DFT results

We ran SevenNet-0 (machine-learned potential) on CdZn<sub>4</sub>O<sub>5</sub> (cadmium zinc oxide) in I-4m2 and found that its VRH shear modulus G is 30.75 GPa, its Young's modulus (Voigt–Reuss–Hill average) is 85.11 GPa, its C<sub>11</sub> is 182.0 GPa, its C<sub>12</sub> is 71.84 GPa, its C<sub>13</sub> is 112.6 GPa and its C<sub>33</sub> is 141.3 GPa. When stishovite (SiO<sub>2</sub>) in P4<sub>2</sub>/mnm (strained +2.4% in shear between [001] and [100]) is calculated with DFT (PBEsol), the computed smallest valence-to-conduction band gap at the same k-point is 5.009 eV. Experiment gives unstrained SiO2 (P42/mnm) an optical gap of 8.75 eV (single crystal, 290 K, optical absorption threshold). We ran revPBE on PdNi in R-3m and found that its DOS within ~0.2 eV of E<sub>F</sub> is 1.594 states/eV per atom, its Fermi velocity averaged over the Fermi surface is 2.835 10⁵ m/s, its spin polarisation in the vicinity of the Fermi level is -78.35 % and its largest atomic spin magnetic moment is 0.841 Bohr magnetons. We ran DFT (PBEsol) on a 2D slab of HfZrSe<sub>2</sub>Te<sub>2</sub> (+6% uniaxial strain along the shortest lattice vector, other dimensions fixed) and found that its electron affinity (EA) is 5.04 eV. We ran DFT (r2SCAN) on Ge<sub>5</sub>Si<sub>11</sub> in Pm and found that its atomic volume is 20.9 A^3/atom. When hexagonal-diamond Ge in P63/mmc (+3% uniaxial strain along [11-20]) is calculated with rev-vdW-DF2, the E<sub>strain</sub> is 6.797 meV per atom and the tension-positive uniaxial stress is 3.002 GPa. We ran DFT (PBEsol) on Na<sub>3</sub>Li<sub>3</sub>Cl<sub>4</sub>I<sub>2</sub> in P2/m (-3% (100) biaxial strain) and found that its longest Cl–neighbour distance in the first coordination sphere is 2.875 Å and its (100) out-of-plane strain is 2.229 %. When CdZnS<sub>2</sub> (cadmium zinc sulfide) in P-4m2 (-1% uniaxial strain parallel to [110]) is calculated with DFT (LDA), the static dielectric constant ε<sub>0</sub> is 9.3.